DFT results

optPBE-vdW gives tetragonal KBe$_{4}$As$_{3}$ (space group P4/mmm) an E$_{form}$ of -0.30 eV/atom.
WC gives trigonal YSc$_{4}$InN$_{6}$ (space group P3m1) (remark: doubtful: it includes the strain energy of another functional's geometry) an E$_{form}$ of -1.63 eV/atom.
rSCAN gives low-temperature monoclinic BaBiO$_{3}$ (space group P2$_{1}$/c) (remark: doubtful: it includes the strain energy of another functional's geometry) an E$_{form}$ of -2.04 eV/atom.
RPA@r2SCAN gives cubic VSi (space group P2$_{1}$3) an E$_{form}$ of -0.42 eV/atom.
BEEF-vdW predicts that Nb4WSe10 (space group R3m) (remark: doubtful: it includes the strain energy of another functional's geometry) has an E$_{form}$ of -0.74 eV/atom.
PET-MAD-S 1.6+D3(BJ) (machine-learned potential) gives AuInSe2 (space group I-42d) an E$_{form}$ of -0.34 eV/atom.
optB88-vdW predicts that MoPt2-type VPt$_{2}$ (space group Immm) (remark: doubtful: it includes the strain energy of another functional's geometry) has an E$_{form}$ of -0.53 eV/atom. Experimentally, it has a formation enthalpy of -111.6 kJ/mol (direct synthesis calorimetry at 1473 K).
AM05 gives trigonal PbGe$_{13}$Si$_{2}$ (space group P3m1) (remark: doubtful: it includes the strain energy of another functional's geometry) an E$_{form}$ of 0.08 eV/atom.
GGA-PBEsol predicts that rhombohedral LaNi$_{4}$Sb$_{2}$ (space group R$\bar{3}$m) has an E$_{form}$ of -0.44 eV/atom.
MS1 predicts that trigonal Nb$_{3}$Co$_{2}$RuSi$_{3}$ (space group P3m1) (remark: doubtful: it includes the strain energy of another functional's geometry) has an E$_{form}$ of -0.23 eV/atom.
r²SCAN gives tetragonal YIn$_{2}$AlAs$_{4}$ (space group I4/mmm) an E$_{form}$ of -0.51 eV/atom.
RPA@r2SCAN predicts that MnHfF6 (space group R-3) (remark: doubtful: it includes the strain energy of another functional's geometry) has an E$_{form}$ of -3.57 eV/atom.